crystal & symmetry & case & functional & remark & result & lab value \\
\hline
RbCu$_2$VS$_4$ & Ama2 & Cs-for-Rb substitution, 1 in 4 & HSE06 & - & unit-cell edge length a 7.555 Å; lattice constant b 18.77 Å; unit-cell edge length c 5.451 Å; mean distance between the dopant and its 19 nearest neighbours 3.984 Å; change in average atomic volume 1.459 % & - \\
Sc$_2$TiSnN & P4/mmm & vanadium-for-Sc substitution, 1 in 12 & r²SCAN & - & unit-cell edge length a 4.486 Å; unit-cell edge length c 4.120 Å; mean distance between the dopant and its 2 nearest neighbours 2.224 Å; change in average atomic volume -0.304 % & - \\
BaSnCuSe$_3$ & P2$_1$/m & - & r²SCAN & - & unit-cell edge length a 8.910 Å; lattice constant b 4.192 Å; unit-cell edge length c 9.076 Å; ρ$_{calc}$ 5.666 g/cm3; avg. NN distance r$_{NN}$ 2.716 Å; β (conventional cell) 105.8 deg & - \\
lithium manganese borate (LiMnBO$_3$) & P-6 & Pb-for-Li substitution, 1 in 6 & r²SCAN & not the ground state & unit-cell edge length a 8.401 Å; unit-cell edge length c 3.180 Å; mean distance between the dopant and its 4 nearest neighbours 2.505 Å; change in average atomic volume 7.601 % & - \\
CaInO$_2$Cl & C2/m & - & HSE06 & - & unit-cell edge length a 11.18 Å; lattice constant b 3.943 Å; unit-cell edge length c 8.657 Å; ρ$_{calc}$ 4.001 g/cm3; avg. NN distance r$_{NN}$ 2.263 Å; β (conventional cell) 104.6 deg & - \\
Y$_5$SbSe$_4$ & C2/m & P-for-Se substitution (site 2 of 2), 1 in 20 & r²SCAN & - & unit-cell edge length a 7.185 Å; lattice constant b 20.64 Å; unit-cell edge length c 4.143 Å; mean distance between the dopant and its 6 nearest neighbours 2.745 Å; change in average atomic volume -0.039 % & - \\
6R-TaSe2 & R3m & - & rVV10 & - & unit-cell edge length a 3.515 Å; unit-cell edge length c 38.17 Å & a = 3.456 Å (6R) \\
SrV$_2$P$_4$O$_{14}$ & P-1 & N-for-O substitution (site 5 of 7), 1 in 28 & r²SCAN & - & unit-cell edge length a 4.827 Å; lattice constant b 7.127 Å; unit-cell edge length c 7.863 Å; average distance from the dopant site to its nearest neighbor 1.594 Å; change in average atomic volume 0.075 % & - \\
Janus SnSSe & - & - & rev-vdW-DF2 & - & unit-cell edge length a 3.777 Å; unit-cell edge length c 5.982 Å & - \\
Ti2VSi2Ge & Cmmm & - & r²SCAN & - & unit-cell edge length a 3.551 Å; lattice constant b 4.314 Å; unit-cell edge length c 11.20 Å & - \\
IrInO$_4$ & P2$_1$/c & - & r²SCAN & - & unit-cell edge length a 5.710 Å; lattice constant b 4.695 Å; unit-cell edge length c 5.533 Å; ρ$_{calc}$ 8.766 g/cm3; avg. NN distance r$_{NN}$ 1.966 Å; β (conventional cell) 108.6 deg & - \\
Y$_3$Rh$_2$NiIn$_3$ & P31m & - & r²SCAN & - & unit-cell edge length a 7.499 Å; unit-cell edge length c 3.810 Å & - \\
HfZr$_2$N & R-3m & F-for-N substitution, 1 in 7 & r²SCAN & - & unit-cell edge length a 3.244 Å; unit-cell edge length c 23.66 Å; mean distance between the dopant and its 6 nearest neighbours 2.411 Å; change in average atomic volume 0.569 % & - \\
MnCo$_3$PtNi$_3$ & Pmm2 & - & PBEsol & - & unit-cell edge length a 3.522 Å; lattice constant b 3.570 Å; unit-cell edge length c 7.152 Å & - \\
ZrPd$_2$O$_6$ & P-31m & - & HSE06 & - & unit-cell edge length a 5.055 Å; unit-cell edge length c 4.528 Å; ρ$_{calc}$ 6.630 g/cm3; avg. NN distance r$_{NN}$ 1.986 Å; closest atom–atom distance 1.971 Å & - \\
Ca$_2$PdH$_4$ & I4/mmm & Cu-for-Pd substitution, 1 in 5 & r²SCAN & - & unit-cell edge length a 3.554 Å; unit-cell edge length c 13.81 Å; mean distance between the dopant and its 2 nearest neighbours 1.529 Å; change in average atomic volume 0.174 % & - \\
Ta$_4$V$_9$ & R-3m & Cr-for-vanadium substitution (6-fold site), 1 in 36 & r²SCAN & - & unit-cell edge length a 4.969 Å; unit-cell edge length c 27.11 Å; mean distance between the dopant and its 6 nearest neighbours 2.480 Å; change in average atomic volume -0.209 % & - \\
CuSO4 & Pnma & - & r²SCAN & not the ground state & unit-cell edge length a 8.401 Å; lattice constant b 6.647 Å; unit-cell edge length c 4.863 Å & a = 8.39, b = 6.69, c = 4.83 Å (diffraction, on the paper's own axes) \\
Rh$_2$WO$_6$ & P4$_2$/mnm & Cr-for-W substitution, 1 in 4 & r²SCAN & - & unit-cell edge length a 4.580 Å; unit-cell edge length c 9.114 Å; mean distance between the dopant and its 6 nearest neighbours 1.937 Å; change in average atomic volume -1.486 % & - \\
Cu4O3 & I41/amd & N substituting for O (site 1 of 2), 8.33% N & r²SCAN & - & unit-cell edge length a 5.801 Å; unit-cell edge length c 9.807 Å; mean distance between the dopant and its 4 nearest neighbours 1.865 Å; change in average atomic volume -0.481 % & - \\
La$_3$PtCu & C2/m & - & r²SCAN & - & unit-cell edge length a 20.44 Å; lattice constant b 4.076 Å; unit-cell edge length c 6.885 Å; ρ$_{calc}$ 7.932 g/cm3; avg. NN distance r$_{NN}$ 2.873 Å; β (conventional cell) 99.65 deg & - \\
SrNiSn$_3$ & I4mm & Zr-for-Sr substitution, 1 in 5 & r²SCAN & - & unit-cell edge length a 4.749 Å; unit-cell edge length c 10.81 Å; mean distance between the dopant and its 17 nearest neighbours 3.653 Å; change in average atomic volume -0.677 % & - \\
KCuS & P6$_3$/mmc & - & r²SCAN & - & unit-cell edge length a 3.959 Å; unit-cell edge length c 9.491 Å & - \\
Ta2TiC2Si & I4mm & - & r²SCAN & - & unit-cell edge length a 3.025 Å; unit-cell edge length c 17.88 Å & - \\